Within HSEsol, antifluorite Mg₂Si is found to have a volume per atom of 21 Å³/atom. Experiment gives it a volume of 21.34 Å³/atom (diffraction).

Within DFT-PBEsol, ThPtSn (space group F-43m) is found to have a volume per atom of 25 Å³/atom.

Within DFT-r2SCAN, UAu2Al2 (space group C2/m) is found to have a volume per atom of 21 Å³/atom.

Ag3Ni2O4 (space group P63/mmc) was studied in DFT-r2SCAN, where its volume per atom equals 12 Å³/atom. Measurements on Ag3Ni2O4 (P63/mmc) find a volume of 11.72 Å³/atom (diffraction).

Within DFT-PBE, LaNiAs (space group I4₁md, No. 109) (no spin) is found to have a volume per atom of 21 Å³/atom.

Ti₅Be₂B₄ (space group Immm, No. 71) was studied in DFT-r2SCAN, where its volume per atom equals 12 Å³/atom.

Within DFT-r2SCAN, Na5(C2)(CN)(CN2) (space group Imm2) is found to have a volume per atom of 14 Å³/atom.

Within r2SCAN+rVV10, GdScSi (space group P4/nmm, No. 129) is found to have a volume per atom of 23 Å³/atom.

Within DFT-r2SCAN, TiMnCo₂As₂ (space group Pmn2₁, No. 31) is found to have a volume per atom of 13 Å³/atom.

Within r2SCAN+U, BiMnO₃ (space group R3, No. 146) is found to have a volume per atom of 12 Å³/atom.

Rb₂CO₃ (space group C2/c, No. 15) was studied in DFT-PBE, where its volume per atom equals 19 Å³/atom. In the lab, Rb2CO3 (P21/c) shows a volume of 17.97 Å³/atom (diffraction).

Within DFT-r2SCAN, K₂CoH₇ (space group P6₃mc, No. 186) is found to have a volume per atom of 12 Å³/atom.

Within r2SCAN+U, LiFeCrNbO6 (space group R3) is found to have a volume per atom of 10 Å³/atom.

Within r2SCAN+U, Fe₄Al₃CrO₁₂ (space group R3, No. 146) is found to have a volume per atom of 9 Å³/atom.

Within DFT-r2SCAN, Na2TlFe3O6 (space group P1) is found to have a volume per atom of 16 Å³/atom.

Within DFT-r2SCAN, Li₁₀Cu₂O₇ (space group I4̄m2, No. 119) is found to have a volume per atom of 9 Å³/atom.